PBEsol gives AuCIrY₂ (P4/mmm, no. 123) a volume per atom of 18.7 Å^3/atom. HSE06+D3(BJ) gives F (I4/m, no. 87) (pressurized to 2 GPa) a volume per atom of 14.5 Å^3/atom. MACE-MPA-0 (machine-learned potential) predicts that Fe₂PdTi₃ (P4/mmm, no. 123) has a volume per atom of 13.9 Å^3/atom. PET-MAD-S 1.6 (machine-learned potential) predicts that AgCNS (Cm, no. 8) has a volume per atom of 23.0 Å^3/atom. In the lab, AgCNS (C2/c) shows a volume of 18.00 Å³/atom (293 K, diffraction).